DFT results

Task: estimate the PBE result for GaN (-0.75% biaxial strain in the (0001) plane).
Answer: length of lattice vector a 3.194 angstrom, unit-cell parameter c 5.261 angstrom, volumetric mass density 5.982 g/cm^3, average nearest-neighbor distance 1.958 angstrom, minimum first-shell distance around Ga 1.958 angstrom and distance from gallium to the furthest atom in its first coordination sphere 1.973 angstrom
When unstrained GaN (P63mc) is measured, the density is 6.1 g/cm³ (298 K). When unstrained GaN (hexagonal, P63mc) is measured, a = 3.189, c = 5.182 Å (300 K).

Q: What does rSCAN give for Co2Ni6Si3Ge (space group #156)?
A: The N(E) within ~0.4 eV of EF is 0.610 states/eV per atom.

Task: estimate the PBE result for ordered Cd0.4Zn0.6O (space group #160).
Answer: mean atomic volume 14.1 A^3/atom

Task: estimate the PBEsol result for La2ScTiO6 (space group #6).
Answer: maximum site-projected spin moment 0.455 μB

Task: estimate the PET-OMAD-S+D3(BJ) (machine-learned potential) result for hexagonal H2CdO2 (-1.6% biaxial strain in the (0001) plane) (remark: without LO-TO splitting).
Answer: maximum zone-center phonon frequency (no LO-TO splitting) 3637 cm-1
Experimentally, unstrained H2CdO2 (P-3m1) has a highest zone-centre phonon of 3607 cm⁻¹ (powder, infrared absorption).

Q: What does r2SCAN give for Ge2BiSb3Te8 (space group Cm) (-3% uniaxial strain along [010])?
A: The mean atomic volume is 31.1 A^3/atom.

Q: What does PBE give for hcp K (space group #194)?
A: The N(E) within ~0.2 eV of EF is 0.755 states/eV per atom.

Q: What does PBEsol give for Mn3CuZn4 (space group Cmmm) (+2.4% shear strain between [010] and [001])?
A: The magnetic moment per atom is 1.03 μB per atom.

Task: estimate the revPBE+D3 result for Al3BP2As2 (space group #25).
Answer: electron band mass 0.37 m_0

Q: What does PBE give for SnSi2Ge3 (space group I-4m2) (+0.75% biaxial strain in the (001) plane)?
A: The strain energy per atom is 1.007 meV/atom and the half-trace of the in-plane stress tensor (compression negative) is 0.867 GPa.

Q: What does CHGNet 0.3.0 (machine-learned potential) give for MgCdZn4O6 (space group #156)?
A: The elastic stiffness constant C44 is 26.47 GPa, the Poisson's ratio (Voigt–Reuss–Hill average) is 0.371, the longitudinal wave speed cL in a polycrystal is 5.281 km/s, the polycrystalline transverse sound velocity is 2.390 km/s and the Debye temperature from elastic wave velocities is 340.3 K.

Task: estimate the PBE result for BaCaLuAsO6 (space group #129).
Answer: formation enthalpy -2.58 eV per atom

Q: What does PET-OMat-S+D3(BJ) (machine-learned potential) give for Na2SnMoO6 (space group #148) (remark: without LO-TO splitting)?
A: The maximum zone-center phonon frequency (no LO-TO splitting) is 843 cm-1.

Q: What does rev-vdW-DF2 give for Zr2V3W4Mo (space group #35) (+3% uniaxial strain along [010])?
A: The N(E) within ~0.2 eV of EF is 0.930 states/eV per atom, the strain energy per atom is 9.325 meV/atom and the axial stress under uniaxial loading (tensile positive) is 6.405 GPa.

Task: estimate the MACE-MPA-0 (machine-learned potential) result for SnGeSi2O8 (space group #47).
Answer: K0 222 GPa

Q: What does PBEsol give for ZrNF (space group #216) (+0.5% uniaxial strain along [001])?
A: The volumetric mass density is 6.011 g/cm^3, the average nearest-neighbor distance is 2.234 angstrom, the minimum first-shell distance around F is 2.234 angstrom, the distance from fluorine to the furthest atom in its first coordination sphere is 2.234 angstrom and the avg. transverse strain εT is -0.094 %.

Task: estimate the PBEsol result for IrO2 (space group P42/mnm).
Answer: formation enthalpy -0.89 eV per atom
When IrO2 (P42/mnm) is measured, the formation enthalpy is -57.7 kcal/mol (TiO2 type, 298 K).

Task: estimate the PET-MAD-S 1.6 (machine-learned potential) result for anti-CdCl2-type Cs2O (-2.25% biaxial strain in the (0001) plane, other dimensions held) (remark: doubtful: it relaxed to a cell whose proportions differ from the given one's by over 8%).
Answer: strain energy per atom 3.788 meV/atom and half-trace of the in-plane stress tensor (compression negative) -0.869 GPa

Q: What does PBE give for Heusler MnRu2Si (+3% biaxial strain in the (001) plane, other dimensions held)?
A: The N(E) within ~0.2 eV of EF is 0.610 states/eV per atom, the mean Fermi velocity ⟨vF⟩ is 2.868 10⁵ m/s, the spin polarisation of the electronic states near the Fermi level is 94.66 % and the maximum site-projected spin moment is 2.924 μB.

Task: estimate the PBEsol result for MoAg (space group #123) (+1.2% biaxial strain in the (001) plane).
Answer: lattice strain perpendicular to the (001) planes -1.248 %

Q: What does PBEsol give for L10 CoPt (space group #123) (spins alternating (100) planes)?
A: The N(E) within ~0.4 eV of EF is 1.545 states/eV per atom, the maximum site-projected spin moment is 1.641 μB and the ΔE vs. the FM-initialized calculation is 97.40 meV per Co atom.
As measured, CoPt (P4/mmm) has an ordered moment of 1.7 μB (for Co, on a powder).

Q: What does PBEsol give for HfSnO4 (space group #65) (at 7.5 GPa)?
A: The mean atomic volume is 11.9 A^3/atom.

Q: What does PBEsol give for CdF2 (space group #136)?
A: The elastic stiffness constant C44 is 18.66 GPa.

Q: What does PBE give for AgCuIn (space group #156)?
A: The mean atomic volume is 17.9 A^3/atom.